Benchmark for SbSI (Pnma)

### Band gap
| source | value | notes |
|---|---|---|
| SCAN | 1.73 eV | calculated |
| r²SCAN | 1.94 eV | calculated |
| HSE | 2.18 eV | calculated |
| TPSS | 1.65 eV | calculated |
| r2SCAN+rVV10 | 1.82 eV | calculated |
| DFT-LDA | 1.44 eV | calculated |
| WC | 1.49 eV | calculated |
| r2SCAN+D3(BJ) | 1.84 eV | calculated |
| GW (G0W0 from PBEsol) | 2.17 eV | calculated |
| HSE06+D3 | 2.19 eV | calculated |
| PBE+D3 | 1.50 eV | calculated |
| HSE06@PBE | 2.23 eV | calculated |
| GGA-PBE | 1.64 eV | calculated |
| an optimally tuned hybrid with spin-orbit coupling | 2.17 eV | calculated |
| experiment | 1.95 eV | optical gap, paraelectric, 300 K, optical absorption edge |
| experiment | 1.88 eV | - |

### Direct gap
| source | value | notes |
|---|---|---|
| HSE06+D3 | 2.32 eV | calculated |
| DFT-LDA | 1.51 eV | calculated |
| PBE+D3(BJ) | 1.66 eV | calculated |
| SCAN | 1.84 eV | calculated |
| PBE+D2 | 1.66 eV | calculated |
| r2SCAN+rVV10 | 1.92 eV | calculated |
| HSE06@PBE | 2.33 eV | calculated |
| GGA-PBE | 1.78 eV | calculated |
| HSE | 2.29 eV | calculated |
| r2SCAN+D3(BJ) | 1.94 eV | calculated |
| experiment | 1.88 eV | smallest direct gap, paraelectric, along c, 298 K, E parallel to c, absorption edge |

### Density
| source | value | notes |
|---|---|---|
| PBE+D3(BJ) | 5.395 g/cm³ | calculated |
| GGA-PBE | 4.55 g/cm³ | calculated |
| optB86b-vdW | 4.79 g/cm³ | calculated |
| HSE06+D3 | 5.59 g/cm³ | calculated |
| r2SCAN+rVV10 | 4.75 g/cm³ | calculated |
| r²SCAN | 4.88 g/cm³ | calculated |
| experiment | 5.33 g/cm³ | 308 K, X-ray |